## Mg2Sb3 in P-3m1
PBE results
volume: 28.2 Å³/atom

## YScAl4N6 in Cm, C_{N} defect (next to 2 Al), 8.33% C doping
PBE results
net spin moment of the cell: 0.997 μB
largest spin moment on one atom: 0.317 μB

## Zr2TaTiSi8 in Cm
SCAN results
density of states within about 0.4 eV of the Fermi level: 0.329 states/eV per atom

## HfTiO4 in P2_1
PBEsol results
volume: 10.5 Å³/atom

## MgO2 in R-3m, Li_{Mg} defect, 1 in every 8 substituted
PBEsol results
lattice constant a: 3.160 Å
lattice constant c: 10.37 Å
mean distance from the doped site to its 6 nearest neighbours: 2.105 Å
change in volume per atom: -0.755 %

## β-Sn3N4 in P63/m, C substituting for N (site 1 of 2), 6.25% C
PBEsol results
net spin moment of the cell: 1 μB
largest spin moment on one atom: 0.371 μB

## MnCoNi2B2 in Fmm2, (110) surface plane, slab thickness = 3.6 Å
PBEsol results
mean distance to the nearest neighbour: 1.956 Å
distance between the film's outermost nuclei: 2.489 Å
shortest distance between two atoms: 1.827 Å

## MgZn3O4 in Amm2, La_{Mg} defect, 1 in every 4 substituted
PBEsol results
lattice constant a: 3.336 Å
lattice constant b: 7.800 Å
lattice constant c: 7.939 Å
mean distance from the doped site to its 4 nearest neighbours: 2.265 Å
change in volume per atom: 4.247 %

## GeSSe in P3m1
PET-OMat-S+D3(BJ) (machine-learned potential) results
volume: 21.1 Å³/atom

## L12 MnNi3 in Pm-3m, (111) surface, 4.1 Å film
PBE results
net magnetic moment: 1.42 μB/atom

## rock-salt NbC in Fm-3m, (001) surface plane, slab thickness = 17.9 Å
LDA results
work function: 4.04 eV
observed: NbC (Fm-3m): work function 4.1 eV

## ferroelectric NaNO2, (010) surface plane, slab thickness = 13.5 Å
PBEsol+D3(BJ) results
ionization energy: 6.25 eV

## Sb8Te3Se2S7 in Pm
r2SCAN+rVV10 results
remark: doubtful: it includes the strain energy of another functional's geometry
energy of mixing from Sb8Se5S7 and Sb8Te5S7 in the Pm structure: 2.100 meV/atom

## Pb2CuTeO6 in I4/m, N_{O} defect (1-fold site), 1 in every 30 substituted
r2SCAN+rVV10 results
remark: doubtful: it includes the strain energy of another functional's geometry
substitution energy: 4.78 eV

## Nb2V2CN3 in Imm2, (100) surface plane, slab thickness = 4.3 Å
r²SCAN results
remark: doubtful: the cell isn't fully relaxed
surface energy: 3.09 J/m2

## PdAl2 in Fm-3m, (111) surface, 13.7 Å film
PBEsol results
remark: doubtful: it includes the strain energy of another functional's geometry
surface energy: 1.24 J/m2